Ni7 Ta1 (P-6m2, #187) / r²SCAN / a 5.045 angstrom / cell length c 4.078 angstrom
C1 N1 Si2 Ti4 (P-3m1, #164), Ga<sub>Si</sub>, sublattice concentration 1/8 / r²SCAN / a 3.014 angstrom / cell length c 12.85 angstrom / average of the 12 shortest interatomic distances from the doping site 2.863 angstrom / volumetric strain based on volume per atom 0.671 %
Br6 F6 In1 O6 Sn11 (P1, #1) / PBEsol / a 7.990 angstrom / b-axis lattice constant 8.831 angstrom / cell length c 8.832 angstrom
scheelite CaWO<sub>4</sub>, Ru<sub>Ca</sub>, 25% Ru-doped / HSE06 / a 5.248 angstrom / cell length c 11.29 angstrom / average of the 8 shortest interatomic distances from the doping site 2.436 angstrom / volumetric strain based on volume per atom -1.514 %
Pb3 S4 Sn1 (P2<sub>1</sub>/m, #11) / r²SCAN / a 7.347 angstrom / b-axis lattice constant 4.198 angstrom / cell length c 13.96 angstrom
monoclinic Nb<sub>6</sub>C<sub>5</sub> (C2/m, #12) / r²SCAN / a 5.491 angstrom / b-axis lattice constant 9.489 angstrom / cell length c 5.479 angstrom; vs experiment: a = 5.447, b = 9.435, c = 5.447 Å (diffraction, on the paper's own axes)
Br1 Cl2 Mn1 Rb1 (I4/mcm, #140) / r²SCAN / a 7.047 angstrom / cell length c 10.83 angstrom
O6 Sn1 Sr4 (R-3c, #167), In<sub>Sn</sub>, sublattice concentration 1/4 / r²SCAN / a 9.898 angstrom / cell length c 12.06 angstrom / average of the 6 shortest interatomic distances from the doping site 2.176 angstrom / volumetric strain based on volume per atom 0.245 %
Cu1 Rh5 (C2/m, #12) / r²SCAN / a 8.425 angstrom / b-axis lattice constant 3.775 angstrom / cell length c 5.351 angstrom / mass density 11.90 g/cc / mean nearest-neighbour distance 2.655 angstrom / lattice angle β of the conventional cell 108.6 degrees
Cd3 Pb1 Se3 Te1 (Pmm2, #25) / r²SCAN / a 4.477 angstrom / b-axis lattice constant 9.150 angstrom / cell length c 6.444 angstrom
I1 Sb1 Te1 (C2/m, #12) / r2SCAN+D3(BJ) / a 13.89 angstrom / b-axis lattice constant 4.255 angstrom / cell length c 9.377 angstrom; vs experiment: a = 13.698, b = 4.229, c = 9.191 Å (monoclinic, single crystal, single-crystal XRD, on the paper's own axes)
Co1 Ni1 Zr2 (P2<sub>1</sub>/m, #11) / r²SCAN / a 5.218 angstrom / b-axis lattice constant 4.035 angstrom / cell length c 6.485 angstrom / mass density 7.665 g/cc / mean nearest-neighbour distance 2.625 angstrom / lattice angle β of the conventional cell 107.8 degrees